Task: estimate the PBE+D3 result for tetragonal BiOI (space group P4/nmm).
Answer: mean electronic relative permittivity 7.990 and long-wavelength refractive index (mean over directions) 2.827

Q: What does DFT-PBEsol give for NaCl-type LiI (at 3 GPa)?
A: The mean electronic relative permittivity is 4.674, the long-wavelength refractive index (mean over directions) is 2.162 and the birefringence (extraordinary less ordinary index) is 0.000.
Measurements on LiI (Fm-3m) at ambient pressure find an electronic permittivity of 3.8 (tabulated) and a refractive index of 1.95 (activated scintillator).

Task: estimate the DFT-PBE result for Zr3Ge3N8 (space group R3) (remark: doubtful).
Answer: mean electronic relative permittivity 7.287 and long-wavelength refractive index (mean over directions) 2.699

Q: What does DFT (LDA) give for NaNbO3 (space group Amm2)?
A: The mean electronic relative permittivity is 5.349.

Q: What does DFT-PBEsol give for InCl (space group Cmcm) (+1.2% uniaxial strain along [010]) (remark: doubtful)?
A: The mean electronic relative permittivity is 7.210 and the long-wavelength refractive index (mean over directions) is 2.685.

Q: What does DFT (LDA) give for wurtzite AlN (space group P63mc) (+3.6% uniaxial strain along [11-20])?
A: The mean electronic relative permittivity is 4.553 and the long-wavelength refractive index (mean over directions) is 2.134.
As measured, unstrained AlN (P63mc) has an electronic permittivity of 4.6. As measured, unstrained AlN (wurtzite, P63mc) has a refractive index of 2.2 (300 K).

Task: estimate the DFT-PBEsol result for ZrSiC2 (space group R3m) (+2.4% biaxial strain in the (0001) plane) (remark: doubtful).
Answer: mean electronic relative permittivity 13.99 and long-wavelength refractive index (mean over directions) 3.740

Q: What does DFT-r2SCAN give for Y2ScInN4 (space group R-3m)?
A: The mean electronic relative permittivity is 8.328.

Task: estimate the DFT-PBEsol result for GaP (space group R-3m) (remark: doubtful).
Answer: mean electronic relative permittivity 12.64 and long-wavelength refractive index (mean over directions) 3.556
Experiment gives GaP (F-43m) an electronic permittivity of 9.091. Experiment gives GaP (zincblende, F-43m) a refractive index of 3.36 (300 K).

Task: estimate the DFT-PBEsol result for rock-salt BaSe (space group Fm-3m).
Answer: mean electronic relative permittivity 5.492, long-wavelength refractive index (mean over directions) 2.344 and birefringence (extraordinary less ordinary index) 0.000
In the lab, it shows an electronic permittivity of 4.9 (rock-salt) and a refractive index of 2.268 (B1, at 589 nm).

Task: estimate the DFT-PBE result for ordered Ga0.75In0.25N (space group Cm) (remark: doubtful).
Answer: mean electronic relative permittivity 6.910 and long-wavelength refractive index (mean over directions) 2.629

Q: What does DFT-PBEsol give for cubic ZnSe (-0.75% biaxial strain in the (110) plane) (remark: doubtful)?
A: The mean electronic relative permittivity is 7.410 and the long-wavelength refractive index (mean over directions) is 2.722.
Experiment gives unstrained ZnSe (F-43m) an electronic permittivity of 6.2 and a refractive index of 2.61 (at 600 nm).

Task: estimate the DFT-PBE result for KAlMo2O8 (space group P-3m1) (at 6 GPa).
Answer: mean electronic relative permittivity 3.327, long-wavelength refractive index (mean over directions) 1.824 and birefringence (extraordinary less ordinary index) -0.047

Q: What does PBE+D3(BJ) give for HfPtS4 (space group P2/m) (-1.2% biaxial strain in the (100) plane) (remark: doubtful)?
A: The mean electronic relative permittivity is 12.67 and the long-wavelength refractive index (mean over directions) is 3.559.

Q: What does DFT-PBE give for rock-salt NaH?
A: The mean electronic relative permittivity is 3.151, the long-wavelength refractive index (mean over directions) is 1.775 and the birefringence (extraordinary less ordinary index) is 0.000.
Experiment gives it a refractive index of 1.47 (at 589 nm, 298 K).

Task: estimate the PBE+D3(BJ) result for SiPBr (space group Ima2) (remark: doubtful).
Answer: mean electronic relative permittivity 6.475 and long-wavelength refractive index (mean over directions) 2.545

Task: estimate the DFT-PBE result for LiCuS (space group P63/mmc) (+3% biaxial strain in the (0001) plane) (remark: doubtful).
Answer: mean electronic relative permittivity 9.071 and long-wavelength refractive index (mean over directions) 3.012

Q: What does DFT-PBE give for rutile SnO2 (space group P42/mnm) (+1% biaxial strain in the (001) plane) (remark: doubtful)?
A: The mean electronic relative permittivity is 4.936.
As measured, unstrained SnO2 (P42/mnm) has an electronic permittivity of 4.1 (approximate value).

Task: estimate the PBE+D3(BJ) result for ordered WSe0.5Te1.5 (space group P3m1) (remark: doubtful).
Answer: mean electronic relative permittivity 16.07 and long-wavelength refractive index (mean over directions) 4.009

Task: estimate the PBEsol+D3(BJ) result for PbSi5N8 (space group R-3m) (remark: doubtful).
Answer: mean electronic relative permittivity 6.206 and long-wavelength refractive index (mean over directions) 2.491

Q: What does DFT-PBE give for B1 AgCl?
A: The mean electronic relative permittivity is 4.945, the long-wavelength refractive index (mean over directions) is 2.224 and the birefringence (extraordinary less ordinary index) is 0.000.
Experimentally, it has an electronic permittivity of 4 (table mostly at 300 K) and a refractive index of 2 (rounded).

Q: What does revPBE give for Cs2IBr (space group R-3m)?
A: The mean electronic relative permittivity is 2.569.

Task: estimate the DFT (LDA) result for Ga3Al3PAs5 (space group P3m1) (remark: doubtful).
Answer: mean electronic relative permittivity 11.34 and long-wavelength refractive index (mean over directions) 3.368

Q: What does PW91 give for BaHF (space group F-43m)?
A: The mean electronic relative permittivity is 2.894, the long-wavelength refractive index (mean over directions) is 1.701 and the birefringence (extraordinary less ordinary index) is 0.000.

Task: estimate the DFT (LDA) result for KMgSb (space group P4/nmm) (-1.5% biaxial strain in the (110) plane) (remark: doubtful).
Answer: mean electronic relative permittivity 7.770 and long-wavelength refractive index (mean over directions) 2.788

Task: estimate the PBE+D3(BJ) result for LiScBr4 (space group Cmmm).
Answer: mean electronic relative permittivity 4.154 and long-wavelength refractive index (mean over directions) 2.038

Q: What does DFT-PBEsol give for RbAuSe (space group Cmcm) (+1.5% biaxial strain in the (001) plane)?
A: The mean electronic relative permittivity is 4.800 and the long-wavelength refractive index (mean over directions) is 2.191.

Task: estimate the PBEsol+D3(BJ)-ATM result for zinc-blende BeS (space group F-43m) (-3% uniaxial strain along [001]).
Answer: mean electronic relative permittivity 5.457, long-wavelength refractive index (mean over directions) 2.336 and birefringence (extraordinary less ordinary index) -0.028

Q: What does DFT-PBEsol give for In2GaAlP4 (space group R3m) (at 3 GPa) (remark: doubtful)?
A: The mean electronic relative permittivity is 10.15 and the long-wavelength refractive index (mean over directions) is 3.186.

Task: estimate the DFT-PBE result for 4H-SiC (space group P63mc) (started as P63mc (form 1)).
Answer: mean electronic relative permittivity 7.085, long-wavelength refractive index (mean over directions) 2.662 and birefringence (extraordinary less ordinary index) 0.054
In experiments on SiC (P63mc), the electronic permittivity is 6.78 (4H, along c) and the refractive index is 2.7 (4H). In experiments on SiC (4-layer polytype, P63mc), the size of the birefringence is 0.0543 (doped, at 584 nm, interference fringes in a prism).

Task: estimate the DFT-PBEsol result for ordered In0.5Al0.5N (space group R3m) (at 1.5 GPa) (remark: doubtful).
Answer: mean electronic relative permittivity 6.576

Q: What does DFT-PBEsol give for Al4PAs2Sb (space group Pmm2) (+1% biaxial strain in the (001) plane) (remark: doubtful)?
A: The mean electronic relative permittivity is 10.18 and the long-wavelength refractive index (mean over directions) is 3.191.